Crystal  Symmetry  Case  Method  Remark  Result  observed
rhombohedral MgGeSi2O6  R3  two-dimensional (2D) nanosheet, 2-layer  HSE06@PBE  doubtful  ionization potential (IP) 4.1 eV  -
h-GaTe  -  two-dimensional (2D) nanosheet, 4-layer  LDA  -  calculated direct band gap 0.790 eV  GaTe (P63/mmc): smallest direct gap 1.45 eV (film, optical transmission)
D0a AlCu3 (001) surface  -  film thickness 13.7 Å  r²SCAN  -  work function 4.5 eV  -
trigonal TaSi2  P3112  Nb_Ta defect, on 1 of 9 sublattice sites  GGA-PBE  doubtful: it includes the strain energy of another functional's geometry  substitution energy -0.3 eV  -
rhombohedral Al2CS (11-20) surface  R3m  film thickness 3.4 Å  HSEsol  -  ionization potential (IP) 5.3 eV  -
InGaAs2  Amm2  Hg substituting for Ga (site 1 of 2), 1 in 8  PBE+D3  doubtful: it includes the strain energy of another functional's geometry  substitution energy 1.3 eV  -
rhombohedral ordered AlSe0.5S0.5  R3m  two-dimensional (2D) nanosheet, 3-layer  PBEsol+D3  doubtful  electron affinity 4.2 eV  -
Mg5ZnO6  P-4m2  -  PBE+D3(BJ)  -  V/N 15 A^3/atom  -
CdTe (110) surface  -  film thickness 13.8 Å  revPBE+D3  -  electron affinity 3.7 eV  CdTe (cubic, F-43m): electron affinity 4.28 eV
rhombohedral CdZnMg8O10  R-3m  -  GGA-PBEsol  -  calculated band gap 2.2 eV  -
hexagonal Sn2CuNi3 (11-20) surface  P-6m2  film thickness 4.3 Å  GGA-PBE  -  mean nearest-neighbour distance 2.569 Å; slab thickness d between the centres of the outermost atoms 2.996 Å; closest atom–atom distance 2.530 Å  -
orthorhombic VTaTi2Si8  C222  -  SevenNet-l3i5 (machine-learned potential)  -  V/N 14 A^3/atom  -